Calculated properties

Cu2SiSe3 (Cc)
functional: r²SCAN shifted to the HSE06 gap
refractive index at long wavelengths: 2.99
electronic permittivity: 8.93
refractive index at 589 nm: 3.48
birefringence at long wavelengths: 0.133
birefringence at 589 nm: 0.373
onset of direct absorption at 1 per μm: 1.48 eV

PtTlNaO4 (Imma)
functional: r²SCAN shifted to the HSE06 gap
refractive index at long wavelengths: 2.28
electronic permittivity: 5.18
refractive index at 589 nm: 2.41
birefringence at long wavelengths: 0.125
birefringence at 589 nm: 0.143
onset of direct absorption at 1 per μm: 3.10 eV

SnIn2CoO6 (R3)
functional: r²SCAN+U shifted to the HSE06 gap
refractive index at long wavelengths: 2.03
electronic permittivity: 4.10
refractive index at 589 nm: 2.09
birefringence at long wavelengths: 0.049
birefringence at 589 nm: 0.055
onset of direct absorption at 1 per μm: 3.30 eV

CuBi2S3 (P-1)
functional: r²SCAN+rVV10 shifted to the HSE06 gap
refractive index at long wavelengths: 3.59
electronic permittivity: 12.9
refractive index at 589 nm: 4.05
birefringence at long wavelengths: 0.470
birefringence at 589 nm: 0.748
onset of direct absorption at 1 per μm: 1.27 eV

Zn(NO3)2 (zinc dinitrate) (R-3)
functional: r²SCAN shifted to the HSE06 gap
refractive index at long wavelengths: 1.70
electronic permittivity: 2.89
refractive index at 589 nm: 1.73
birefringence at long wavelengths: 0.054
birefringence at 589 nm: 0.056
Abbe number: 38

LiLa2MoO6 (P21/c)
functional: r²SCAN+U shifted to the HSE06 gap
refractive index at long wavelengths: 2.27
electronic permittivity: 5.14
refractive index at 589 nm: 2.20
birefringence at long wavelengths: 0.077
birefringence at 589 nm: 0.424
onset of direct absorption at 1 per μm: 1.81 eV

ZrCdRbF7 (Cmcm)
functional: r²SCAN shifted to the HSE06 gap
refractive index at long wavelengths: 1.49
electronic permittivity: 2.22
refractive index at 589 nm: 1.50
birefringence at long wavelengths: 0.010
birefringence at 589 nm: 0.010
Abbe number: 81

Ag2PbF4 (I41/amd)
functional: r²SCAN shifted to the HSE06 gap
refractive index at long wavelengths: 1.82
electronic permittivity: 3.33
refractive index at 589 nm: 1.86
birefringence at long wavelengths: 0.037
birefringence at 589 nm: 0.046
Abbe number: 28

PbMgS2O8 (C2/m)
functional: r²SCAN shifted to the HSE06 gap
refractive index at long wavelengths: 1.70
electronic permittivity: 2.90
refractive index at 589 nm: 1.72
birefringence at long wavelengths: 0.033
birefringence at 589 nm: 0.033
Abbe number: 54

CuO2F (Pmn2_1)
functional: r²SCAN shifted to the HSE06 gap
refractive index at long wavelengths: 3.46
electronic permittivity: 12.0
refractive index at 589 nm: 2.50
birefringence at long wavelengths: 0.143
birefringence at 589 nm: 1.442
onset of direct absorption at 1 per μm: 1.34 eV

BaS3O9 (P21)
functional: r²SCAN shifted to the HSE06 gap
refractive index at long wavelengths: 1.60
electronic permittivity: 2.57
refractive index at 589 nm: 1.62
birefringence at long wavelengths: 0.065
birefringence at 589 nm: 0.070
Abbe number: 53

GaAcS3 (C2/m)
functional: r²SCAN+rVV10 shifted to the HSE06 gap
refractive index at long wavelengths: 2.40
electronic permittivity: 5.76
refractive index at 589 nm: 2.51
birefringence at long wavelengths: 0.093
birefringence at 589 nm: 0.107
Abbe number: 17

YAgSe2 (R-3m)
functional: r²SCAN+rVV10 shifted to the HSE06 gap
refractive index at long wavelengths: 2.37
electronic permittivity: 5.59
refractive index at 589 nm: 2.53
birefringence at long wavelengths: 0.189
birefringence at 589 nm: 0.216
onset of direct absorption at 1 per μm: 3.37 eV

NpPb2Li2O6 (P-3)
functional: r²SCAN+rVV10 shifted to the HSE06 gap
refractive index at long wavelengths: 2.13
electronic permittivity: 4.52
refractive index at 589 nm: 2.21
birefringence at long wavelengths: 0.006
birefringence at 589 nm: 0.010
Abbe number: 18

InBi2AgSe5 (Cmc2_1)
functional: r²SCAN shifted to the HSE06 gap + spin-orbit coupling
refractive index at long wavelengths: 3.48
electronic permittivity: 12.1
refractive index at 589 nm: 4.63
birefringence at long wavelengths: 0.287
birefringence at 589 nm: 0.425
onset of direct absorption at 1 per μm: 1.32 eV

T1-phase NaNbO3 (Cmcm)
functional: r²SCAN shifted to the HSE06 gap
refractive index at long wavelengths: 2.23
electronic permittivity: 4.98
refractive index at 589 nm: 2.34
birefringence at long wavelengths: 0.006
birefringence at 589 nm: 0.006
Abbe number: 15

CaCrTi(PO4)3 (R3c)
functional: r²SCAN+U shifted to the HSE06 gap
refractive index at long wavelengths: 1.76
electronic permittivity: 3.09
refractive index at 589 nm: 1.79
birefringence at long wavelengths: 0.036
birefringence at 589 nm: 0.038
Abbe number: 29

Am2AtBr3 (P6_3mc)
functional: r²SCAN+rVV10 shifted to the HSE06 gap
refractive index at long wavelengths: 2.16
electronic permittivity: 4.68
refractive index at 589 nm: 2.71
birefringence at long wavelengths: 0.231
birefringence at 589 nm: 0.750
onset of direct absorption at 1 per μm: 1.97 eV

KCo3Fe(PO4)3 (Pnnm)
functional: r²SCAN+U shifted to the HSE06 gap
refractive index at long wavelengths: 1.69
electronic permittivity: 2.87
refractive index at 589 nm: 1.71
birefringence at long wavelengths: 0.016
birefringence at 589 nm: 0.017
Abbe number: 46

Na3PaF8 (sodium octafluoroprotactinate) (Pm-3m)
functional: r²SCAN shifted to the HSE06 gap
refractive index at long wavelengths: 1.49
electronic permittivity: 2.23
refractive index at 589 nm: 1.51
Abbe number: 58
onset of direct absorption at 1 per μm: 6.77 eV
calculated onset above band gap: 0.15 eV

InSe (indium(II) selenide) (C2/m)
functional: r²SCAN+rVV10 shifted to the HSE06 gap
refractive index at long wavelengths: 2.79
electronic permittivity: 7.77
refractive index at 589 nm: 3.26
birefringence at long wavelengths: 0.371
birefringence at 589 nm: 0.905
onset of direct absorption at 1 per μm: 1.96 eV
lab value: InSe (layered, R3m): electronic permittivity 7.34 (in the basal plane, reflectivity)

Na2TlSb (Fm-3m)
functional: r²SCAN+rVV10 shifted to the HSE06 gap
refractive index at long wavelengths: 5.20
electronic permittivity: 27.0
refractive index at 589 nm: 2.26
onset of direct absorption at 1 per μm: 1.00 eV
calculated onset above band gap: 0.21 eV
onset of direct absorption at 10 per μm: 1.23 eV

C14H15N3 (Cc)
functional: r²SCAN+rVV10 shifted to the HSE06 gap
refractive index at long wavelengths: 1.81
electronic permittivity: 3.29
refractive index at 589 nm: 1.87
birefringence at long wavelengths: 0.097
birefringence at 589 nm: 0.103
Abbe number: 19

BiScS2 (P1)
functional: r²SCAN+rVV10 shifted to the HSE06 gap
refractive index at long wavelengths: 3.20
electronic permittivity: 10.2
refractive index at 589 nm: 3.70
birefringence at long wavelengths: 0.271
birefringence at 589 nm: 0.322
onset of direct absorption at 1 per μm: 1.21 eV